In the lab, unstrained MoS2 (R3m) shows a volume of 17.73 Å³/atom (diffraction).
Task: estimate the LDA result for rhombohedral molybdenum disulfide (+1% strain applied along the [1-100] axis).
Answer: volume 16.9 Å³/atom

Task: estimate the r2SCAN+SOC result for Se₄Tl₃V (No. 217).
Answer: volume 29.7 Å³/atom

In experiments on RbI (Fm-3m), the volume is 49.21 Å³/atom (diffraction).
Task: estimate the r2SCAN result for RbI (P63/mmc).
Answer: volume 50.8 Å³/atom

Q: What does r2SCAN+rVV10+SOC give for C₄FeO₄ (No. 72)?
A: The volume is 13.7 Å³/atom.